* In2Al2AsSb3 (Cm), Te-on-As substitution (next to 3 Al and 1 In), substitution level 1/6: r2SCAN meta-GGA a-axis lattice constant 7.709 Å, lattice parameter b 4.437 Å, unit-cell edge length c 29.08 Å, avg. dopant–NN distance (4 neighbors) 2.888 Å, atomic volume change ΔΩ/Ω0 1.407 %
* Hf3ZrSe3Te5 (P3m1), Cl-on-Te substitution (site 1 of 5), substitution level 1/20: MS0 (remark: doubtful: it includes the strain energy of another functional's geometry) ΔE_sub -1.06 eV
* LaCu2SnSb, thin (110)-oriented layer, approximately 9 Å in thickness, {100}-oriented in the parent tetragonal frame, silver in place of the outermost copper: r2SCAN meta-GGA workfunction 3.92 eV
* Ca3Lu4O9 (R3), neutral native Lu interstitial, 32-atom host supercell, chemical potentials taken from the elemental phases: DFT (PBEsol) (remark: doubtful) formation enthalpy 1.78 eV
* ZrSn2S5Se (Cm), 2D sheet, 1L: HISS CBM depth below vacuum 5.41 eV
* RuRh3(100) surface (I4/mmm), 3.8 Å thick film: r2SCAN+rVV10 workfunction 5.10 eV
* La3ScO6 (Amm2), neutral La vacancy defect (site 2 of 2), cell size N_atoms = 30: mTASK largest atomic spin magnetic moment 0.577 μ_B
* MnIn2SnO6 (R-3), neutral In vacancy defect, cell size N_atoms = 30: HSE06 hybrid DFT (remark: not the ground state) D(E) averaged from about 0.4 eV below to about 0.4 eV above EF 0.000 states/eV per atom, net spin magnetization integrated over the cell 12 μ_B, largest atomic spin magnetic moment 4.521 μ_B
* Pd5Au2Cu (Pbam): r2SCAN meta-GGA a-axis lattice constant 5.589 Å, lattice parameter b 11.15 Å, unit-cell edge length c 3.891 Å
* La5PtZn4 (P4/mmm): HSE06 hybrid DFT (remark: doubtful: it includes the strain energy of another functional's geometry) enthalpy of formation -0.51 eV per atom
* TiSn3S6Se2 (R-3m): PBE0 calculated largest Eg near the Fermi energy 1.707 eV, calculated occupied-unoccupied gap 1.707 eV
* Mg4SeSTe2 (I-4): DFT (PBEsol) enthalpy of formation -1.05 eV per atom
* PdPtSb2 (P-3m1), neutral H interstitial, 36-atom cell, from the pure elements: rMS-RPBEl (remark: doubtful: it includes the strain energy of another functional's geometry) formation enthalpy 1.24 eV
* B-V2O5, Rh-on-vanadium substitution, Rh doping level: 12.5%: SCAN+rVV10 net spin magnetization integrated over the cell 2 μ_B, largest atomic spin magnetic moment 0.821 μ_B
* Sc2CrF8(110) surface (C2/m), 10.2 Å thick film: HISS total magnetic moment per atom 0.36 μB/atom
* Mg2Cd3Se2Te3 (Cm), Br-on-Te substitution (site 2 of 3), substitution level 1/9: r2SCAN+D3(BJ) ΔE_sub 0.58 eV
* ScAl2N3 (P3m1): rev-vdW-DF2 calculated largest Eg near the Fermi energy 2.912 eV, calculated occupied-unoccupied gap 2.912 eV
* Sc4FeRh3 (I4/mmm), neutral Rh vacancy defect (site 1 of 2), cell size N_atoms = 32: MS-B86bl D(E) averaged from about 0.4 eV below to about 0.4 eV above EF 0.484 states/eV per atom
* RbMgIrCl6 (P312), (11-20) surface, 9.4 Å film: HSE06 hybrid DFT CBM depth below vacuum 4.75 eV
* Cs2TeCl4I2(101) surface (I4/mmm), 12.5 Å thick film: r2SCAN+D3(BJ)-ATM calculated direct gap Eg,dir 2.175 eV
* Co5Pd3 (Amm2): DFT (PBEsol) density 10.50 g/cm3, ⟨dNN⟩ 2.501 Å, a-axis lattice constant 4.150 Å, lattice parameter b 5.203 Å, unit-cell edge length c 8.994 Å, Co–neighbour distance averaged over the 12 closest atoms 2.573 Å
* TiNbAlN (P-6m2), neutral native Ti interstitial, 32-atom host supercell, chemical potentials taken from the elemental phases: r2SCAN meta-GGA formation enthalpy 3.85 eV
* K8Na3Tl13 (R-3m), Sr-on-K substitution (12-fold site), substitution level 1/8: HSE06 hybrid DFT D(E) averaged from about 0.4 eV below to about 0.4 eV above EF 0.208 states/eV per atom
* Lu3AlO6 (R-3), neutral Al vacancy (site 2 of 2), 40-atom cell: r2SCAN meta-GGA net spin magnetization integrated over the cell 3 μ_B, largest atomic spin magnetic moment 0.244 μ_B
* AsP5 (Cm), 2D sheet, 1L: HSE06+D3 ⟨dNN⟩ 2.237 Å, height difference Δz between the highest and lowest atoms 2.987 Å, a-axis lattice constant 3.320 Å, lattice parameter b 14.13 Å
* Co2PtNi2Al5 (P4mm), neutral Al vacancy defect (next to 4 Co and 4 Ni), 40-atom host supercell, chemical potentials taken from the elemental phases: DFT (PBEsol) (remark: doubtful) formation enthalpy 3.02 eV
* Ta8Mo(110) surface (I4/mmm), 13.9 Å thick film: r2SCAN meta-GGA D(E) averaged from about 0.2 eV below to about 0.2 eV above EF 1.179 states/eV per atom
* Ag2HgGeSe3Te(010) surface (Cm), 4.2 Å thick film: MS0 CBM depth below vacuum 3.98 eV
* cotunnite HfO2 (Pnma): HSE06 hybrid DFT calculated largest Eg near the Fermi energy 5.013 eV, calculated occupied-unoccupied gap 5.013 eV; vs experiment: HfO2 (monoclinic, P21/c): band gap = 5.8 eV
* ZnIn2Se4 (P3m1): rVV10 atomic volume 27.7 Å³/atom; vs experiment: ZnIn2Se4 (I-4): volume = 26.60 Å³/atom (diffraction)
* TaNb4Ru5(110) surface (P4/m), 10.1 Å thick film: DFT (PBEsol) surface energy 2.69 J m⁻²
* Ru3PtGa4(10-10) surface (R-3m), 6.1 Å thick film: DFT (PBEsol) workfunction 4.66 eV